Calculated properties

r²SCAN+rVV10 gives monoclinic Cs2Al2O3(O2) (Cm) an enthalpy of formation of -2.45 eV per atom.

HSE06+D3 predicts that orthorhombic TbTeI (Pmmn) has an enthalpy of formation of -1.62 eV per atom.

r2SCAN predicts that monoclinic Y2Mo4O15 (P21/c) has an enthalpy of formation of -2.61 eV per atom.

r2SCAN predicts that Heusler Ni2TiGa (Fm-3m) has an enthalpy of formation of -0.55 eV per atom. In the lab, it shows a formation enthalpy of -170 kJ/mol (give or take 0.023, by high-temperature direct reaction calorimetry).

r2SCAN predicts that cubic Ag3HfTe4 (P-43m) has an enthalpy of formation of -0.38 eV per atom.

r²SCAN+rVV10 predicts that tetragonal MgBe4Te5 (I-4m2) has an enthalpy of formation of -0.54 eV per atom.

r2SCAN gives tetragonal K2TeO4 (I4/mmm) (non-spin-polarized) an enthalpy of formation of -1.54 eV per atom.

r²SCAN+rVV10 gives CoNbTe2 (P21/c) an enthalpy of formation of -0.37 eV per atom.

r2SCAN predicts that orthorhombic Ba3Pt4Bi4 (Immm) has an enthalpy of formation of -0.75 eV per atom.

r2SCAN predicts that trigonal FeAs2O6 (P-31m) has an enthalpy of formation of -1.35 eV per atom.

r2SCAN predicts that orthorhombic KGe2N3 (Cmc21) has an enthalpy of formation of -0.27 eV per atom.

r2SCAN predicts that Sr2Mg2Ga15 (R-3m) has an enthalpy of formation of -0.18 eV per atom.

r2SCAN predicts that trigonal Sc3Sb2Se (P-3m1) has an enthalpy of formation of -1.34 eV per atom.

rev-vdW-DF2 gives monoclinic CaGa8Ge3Br32 (C2/m) an enthalpy of formation of -0.83 eV per atom.

r2SCAN gives LaRh2Al2 (P4/nmm) an enthalpy of formation of -0.94 eV per atom.

r²SCAN+U gives monoclinic Li3Ni4SbO8 (C2/m) an enthalpy of formation of -1.65 eV per atom.

r²SCAN+rVV10 predicts that triclinic AuIn17Se27 (P1) has an enthalpy of formation of -0.62 eV per atom.

r²SCAN+rVV10 predicts that Pd4H3 (R-3m) has an enthalpy of formation of -0.08 eV per atom.

r²SCAN+rVV10 gives orthorhombic ScMg5Ga2 (Immm) an enthalpy of formation of -0.14 eV per atom.

r2SCAN predicts that Zr2InC MAX phase (P63/mmc) (no spin) has an enthalpy of formation of -0.83 eV per atom.

HSE06 predicts that La3ScO6 (R-3) has an enthalpy of formation of -3.57 eV per atom.

r2SCAN gives tetragonal La16OsSi11 (P-4) (non-spin-polarized) an enthalpy of formation of -0.69 eV per atom.

r²SCAN+rVV10 gives orthorhombic Li2B2Se5 (Cmcm) an enthalpy of formation of -0.58 eV per atom.

PBEsol predicts that Mn16Rh15GaSi16 (Cm) has an enthalpy of formation of -0.52 eV per atom.